Computed values

orthorhombic SrZrSe3 [Pnma] | DFT (PBE) | density: 5.23 g/cm³ | energy above competing phases: 28 meV/atom | cohesive energy: 4.75 eV/atom
orthorhombic LiThFeH5 [Imm2], gap: HSE06, wavelength: 589, thickness: 500 | r2SCAN with independent particles and HSE06's gap | electronic permittivity by independent particles: 9.09
CaSnO3 [Pnma] | r2SCAN meta-GGA | volume: 12.4 Å³ per atom [measured: volume 12.42 Å³/atom (diffraction)]
tetragonal CeMg [P4/mmm] | r2SCAN meta-GGA | formation energy: -0.02 eV per atom [measured: CeMg (Pm-3m): formation enthalpy -16.108 kJ/mol, or -0.083474 eV/atom (298 K)]
cubic EuMg [Pm-3m] | r2SCAN meta-GGA | bulk modulus: 24 GPa
CdSiP2 [I-42d] | r2SCAN+rVV10 | shear modulus: 42 GPa | Young's modulus: 109 GPa
tetragonal ordered Ba0.25Sr0.25Ca0.5 [P4/mmm] | r2SCAN meta-GGA | formation energy: 0.03 eV per atom
Sc2Ir5Pt [P4/mmm] | r2SCAN meta-GGA | bulk modulus: 257 GPa
HoMgHO2 [R3m] | r2SCAN meta-GGA | density: 5.84 g/cm³ | energy above competing phases: 158 meV/atom
La3Ag3Bi4 [I-43d] | r2SCAN+rVV10 | density: 9.44 g/cm³ | energy above competing phases: 38 meV/atom | cohesive energy: 4.00 eV/atom
tetragonal TlLaTe2 [P4/mmm] | r2SCAN+rVV10 | volume: 32.7 Å³ per atom
Na2CdSe2 [Ibam] | r2SCAN+rVV10 | net magnetic moment: 0.00 μB per atom
tetragonal YOF | PBE0 | net magnetic moment: 0.00 μB per atom
tetragonal RbLiSe [P4/nmm] | HSEsol | net magnetic moment: 0.00 μB per atom
orthorhombic Ba4Mo13O14N7 [Pmna] | r2SCAN meta-GGA | density: 7.46 g/cm³ | energy above competing phases: 28 meV/atom | cohesive energy: 5.81 eV/atom | states at Fermi level: 0.36 per eV per atom
RbAsO2 [Pbcm] | r2SCAN+rVV10 | density: 4.20 g/cm³ | energy above competing phases: -37 meV/atom | cohesive energy: 4.08 eV/atom
monoclinic Cu3(TeO3)2F2 [C2/m] | r2SCAN+D4 | density: 5.45 g/cm³ | energy above competing phases: 75 meV/atom
monoclinic Rb2CrO3 [C2/c], double counting: following, kelvin: 600 | PBEsol+DMFT at 600 K, paramagnetic | paramagnet's gap by DMFT: 1.2 eV | paramagnet's largest lasting local moment along one axis by DMFT: 2.0 μB | largest instantaneous local moment along one axis by DMFT: 2.32 μB
hexagonal CsAu [P63/mmc] | r2SCAN meta-GGA | formation energy: -0.31 eV per atom
hexagonal GdYGa2Al2 [P-6m2] | r2SCAN meta-GGA | volume: 21.7 Å³ per atom
CoU2O6 [P321] | HSE06 hybrid DFT | calculated band gap: 3.60 eV
orthorhombic GdNiAl2 [Cmcm] | r2SCAN meta-GGA | bulk modulus: 92 GPa
NaMn2O4 [Pm] | r2SCAN+U | largest atomic moment: 3.16 μB | magnetisation: 0.00 T | lead of parallel spins over the best other order: -14 meV per magnetic atom
Li8Hg3S7 [C2/m] | r2SCAN meta-GGA | density: 4.27 g/cm³ | energy above competing phases: 21 meV/atom | cohesive energy: 2.99 eV/atom
orthorhombic NaBO2 [Cmc21] | HSE06 hybrid DFT | calculated band gap: 5.91 eV
orthorhombic Mn2FeSi [Cmcm] | r2SCAN meta-GGA | formation energy: -0.22 eV per atom
monoclinic TiFe2NiSi3 [C2/m], no spin | r2SCAN meta-GGA | density: 5.89 g/cm³ | cohesive energy: 4.92 eV/atom | states at Fermi level: 0.449 per eV per atom
cubic Rb2SnBr6 | r2SCAN+rVV10 | volume: 33.0 Å³ per atom
BaGdCuTe3 [Cmcm] | r2SCAN+rVV10 | net magnetic moment: 0.00 μB per atom
monoclinic Rb2Mo8O25 [C2/m] | r2SCAN+rVV10 | shear modulus: 29 GPa | Young's modulus: 71.7 GPa
hexagonal ZrCoSn [P-62m] | r2SCAN meta-GGA | formation energy: -0.44 eV per atom
hexagonal CaIn2 [P63/mmc] | r2SCAN meta-GGA | formation energy: -0.59 eV per atom